Simulation summary

With r²SCAN, we obtain for Zr₂Rh₄AlSb (#166) a volume of 17 Å³/atom.

With LDA, we obtain for MoGeSi (#107) (+1.5% biaxial strain in the (001) plane, other dimensions held) (remark: doubtful) a density of states within about 0.2 eV of the Fermi level of 0.130 states/eV per atom.

Calculations on Zr₂Ag (#139) (-1% uniaxial strain along [100]) with MEAM (force field) yield a volume of 21 Å³/atom. Experiment gives unstrained Zr2Ag (I4/mmm) a volume of 21.08 Å³/atom (diffraction).

Calculations on cubic argentous oxide (+3.6% shear strain between [001] and [110]) with GGA-PBE (remark: without LO-TO splitting) yield a top optical phonon of 518 cm-1. Measurements on unstrained Ag2O (Pn-3m) find a highest zone-centre phonon of 540 cm⁻¹ (powder, 300 K, far-infrared absorption).

With GGA-PBEsol, we obtain for wurtzite ZnO (P63mc) (+1% uniaxial strain along [11-20]) a computed band gap of 0.7 eV. Measurements on unstrained ZnO (P63mc) find a band gap of 3.2 eV (bulk).

With LDA, we obtain for ZrMo2N3 (P6322) (+1.2% biaxial strain in the (11-20) plane) a volume of 10 Å³/atom.

With LAK, we obtain for GeVCSn (#25) (remark: doubtful: it includes the strain energy of another functional's geometry) an energy of formation of 0.6 eV/atom.

With LDA, we obtain for CdSn₃S₄ (#99) (at 4 GPa) a computed band gap of 0.0 eV.

With PW91, we obtain for a 2D form of MoZrTiS₆ a work function of 5.8 eV.

Calculations on WRe (#221) (at 16 GPa) with PET-MAD-S 1.6 (machine-learned potential) yield a volume of 14 Å³/atom.

With PBE+rVV10L, we obtain for WMo (R-3m) a density of states within about 0.2 eV of the Fermi level of 0.798 states/eV per atom.

Calculations on ordered W₀.₂₅Mo₀.₇₅S₂ (#25) (at 1.5 GPa) with PBE+D3(BJ) yield a volume of 17 Å³/atom.